First-principles data

[r²SCAN] ordered Mg0.2Cd0.8S0.4Se0.6 (R3m, #160), -3% axial strain in the [0001] direction: static εr = 8.9
[LDA] Br2 F2 Pt1 (Cmmm, #65): cell volume per atom = 16.9 Å3/atom
[GGA-PBEsol] ordered Rb0.5K0.5MgAs (P4mm, #99): theoretical VBM–CBM gap = 1.12 eV
[LAK] Al4 As4 Ga2 N1 P1 (Cm, #8): electron effective mass = 0.17 mₑ
[PBEsol+SOC] Ag2 Be1 Sn1 Te4 (I-42m, #121): cell volume per atom = 29.4 Å3/atom
[GGA-PBEsol] Pb4SSe2Te (R3m), +1.5% biaxial strain in the (11-20) plane: cell volume per atom = 29.4 Å3/atom
[LDA] Ag3 Cr1 Te4 (P-43m, #215): heat of formation = 0.09 eV per atom
[r2SCAN+SOC] M-type LuTaO4, -1.6% biaxial strain parallel to (001): strain energy Es = 5.260 meV/atom, average of the two in-plane principal stresses (tension taken as positive) = -4.580 GPa
[HSE] Li1 O1 (P42/mnm, #136), 10 GPa: cell volume per atom = 8.2 Å3/atom; vs observed: Li1 O1 (P63/mmc) at ambient pressure: volume = 8.37 Å³/atom (diffraction)
[HSE] Cu1 P2 Ti1 (P4/nmm, #129) (remark: doubtful: the average over energy may be far from the value at the Fermi level itself, and can even change the other way): average DOS within approximately ±0.2 eV of the Fermi level = 0.266 states/eV per atom
[r²SCAN] Cd3 S1 Sn2 Te4 (R3m, #160) (remark: doubtful): electron effective mass = 0.23 mₑ
[r²SCAN] Ca1 Ge4 O9 (C2, #5): cell volume per atom = 12.1 Å3/atom